DFT results

HSE gives PtMo3Hf2 [R-3m, #166] a density of states within about 0.2 eV of the Fermi level of 0.698 states/eV per atom, a shear modulus (Hill average) of 70.34 GPa, a Young's modulus (Hill average) of 190.6 GPa, an elastic constant C11 of 319.2 GPa, an elastic constant C12 of 193.3 GPa and an elastic constant C13 of 147.3 GPa. optB88-vdW predicts that Ta4C [I41/amd, #141] has a density of states within about 0.2 eV of the Fermi level of 0.549 states/eV per atom. HSE predicts that Mo6AlGe [Pm-3] has a density of states within about 0.2 eV of the Fermi level of 0.450 states/eV per atom. GGA-PBEsol gives PbHf [Cmcm, #63] a density of states within about 0.2 eV of the Fermi level of 0.617 states/eV per atom and a mean Fermi velocity of 3.367 10⁵ m/s. r2SCAN+SOC predicts that Pt2Nb [Immm, #71] (+0.8% biaxial strain in the (001) plane) has a density of states within about 0.2 eV of the Fermi level of 0.556 states/eV per atom, a mean Fermi velocity of 5.904 10⁵ m/s, an energy relative to the unstrained cell of 3.067 meV/atom and a mean in-plane stress, positive in tension of 3.779 GPa. SOGGA predicts that SrRu2P2 [I4/mmm] has a density of states within about 0.2 eV of the Fermi level of 0.326 states/eV per atom. TM gives zinc-blende CoN a density of states within about 0.2 eV of the Fermi level of 0.746 states/eV per atom and a mean Fermi velocity of 4.801 10⁵ m/s. HSE predicts that Ti2TaW3 [P3m1] has a density of states within about 0.2 eV of the Fermi level of 0.639 states/eV per atom. r²SCAN predicts that Pt2CuAl5 [Pm] (on the lattice of Ni2CuAl5) has a density of states within about 0.2 eV of the Fermi level of 0.264 states/eV per atom. MS-B86bl predicts that YSrSi4 [I-4m2, #119] has a density of states within about 0.2 eV of the Fermi level of 0.301 states/eV per atom. HSE predicts that AgSeF6 [Fm-3m, #225] has a density of states within about 0.2 eV of the Fermi level of 0.177 states/eV per atom, a shear modulus (Hill average) of 8.40 GPa, a Young's modulus (Hill average) of 23.02 GPa, an elastic constant C11 of 61.93 GPa, an elastic constant C12 of 13.40 GPa and an elastic constant C44 of 3.34 GPa. optB86b-vdW gives ZrTiHf2N4 [P2/m, #10] a density of states within about 0.2 eV of the Fermi level of 0.371 states/eV per atom. r²SCAN predicts that B19 TiAu [Pmma] (-2% biaxial strain in the (100) plane) has a density of states within about 0.2 eV of the Fermi level of 0.724 states/eV per atom, a mean Fermi velocity of 3.702 10⁵ m/s, a spin polarisation near the Fermi level of 20.19 %, a largest spin moment on one atom of 0.957 μB, an energy relative to the unstrained cell of 12.61 meV/atom and a mean in-plane stress, positive in tension of -6.331 GPa. As measured, unstrained TiAu (orthorhombic Pmma) has an ordered moment of 0.15 μB (for Ti, neutron diffraction). optB88-vdW gives InPd2Cu [Fm-3m, #225] (on the lattice of HfPd2In) a density of states within about 0.2 eV of the Fermi level of 0.446 states/eV per atom and a mean Fermi velocity of 7.747 10⁵ m/s. LDA predicts that Al2Cu4TiSc [P4/mmm, #123] has a density of states within about 0.2 eV of the Fermi level of 0.303 states/eV per atom. revTPSS gives Ni3Hf [Pm-3m, #221] (on the lattice of HfIr3) (remark: doubtful: the average over energy may be far from the value at the Fermi level itself, and can even change the other way) a density of states within about 0.2 eV of the Fermi level of 0.588 states/eV per atom.